First-principles data

We ran hybrid DFT (HSE06) on monoclinic Ge17Se2 (P2_1/m, #11) and found that its calculated direct band gap is 0.82 eV.

When rhombohedral Ti3WP2O12 (R-3c, #167) is calculated with hybrid DFT (HSE06), the calculated direct band gap is 2.97 eV, the volumetric mass density is 3.54 g/cc and the energy above the lowest-energy combination of other phases is 330 meV per atom.

When ScAlWO6 (P-31c) is calculated with hybrid DFT (HSE06), the calculated direct band gap is 4.40 eV and the calculated band gap including spin-orbit coupling is 4.29 eV.

We ran hybrid DFT (HSE06) on KGd3O2NI3 (Fmmm) and found that its calculated direct band gap is 3.16 eV and its calculated band gap including spin-orbit coupling is 3.12 eV.

When monoclinic K2MoO4 (C2/m, #12) is calculated with hybrid DFT (HSE06), the calculated direct band gap is 6.02 eV.

We ran hybrid DFT (HSE06) on Li7Ba6Cu3MgGe4Si2S24 (P1) and found that its calculated direct band gap is 3.27 eV.

When tetragonal Na2CdSnS4 (I-4, #82) is calculated with hybrid DFT (HSE06), the calculated direct band gap is 2.99 eV and the calculated band gap including spin-orbit coupling is 2.98 eV.

When hexagonal ordered MoTe1.5S0.5 (P6_3/mmc, #194) is calculated with hybrid DFT (HSE06), the calculated direct band gap is 1.19 eV and the calculated band gap including spin-orbit coupling is 1.08 eV.

When SrCa3Mn8O16 (Pm) is calculated with HSEsol, the calculated direct band gap is 3.10 eV, the volumetric mass density is 5.03 g/cc and the energy above the lowest-energy combination of other phases is 45 meV per atom.

We ran hybrid DFT (HSE06) on triclinic KMnW2O8 (P-1, #2) and found that its calculated direct band gap is 2.97 eV.

We ran hybrid DFT (HSE06) on trigonal SrNb2O6 (P-31m, #162) and found that its calculated direct band gap is 5.30 eV and its calculated band gap including spin-orbit coupling is 5.29 eV. Measurements on SrNb2O6 (P21/c) find a band gap of 4.18 eV (powder, UV-vis diffuse reflectance absorption edge).

We ran hybrid DFT (HSE06) on orthorhombic RbKHfO2(O2) (Pca2_1, #29) and found that its calculated direct band gap is 5.60 eV and its calculated band gap including spin-orbit coupling is 5.59 eV.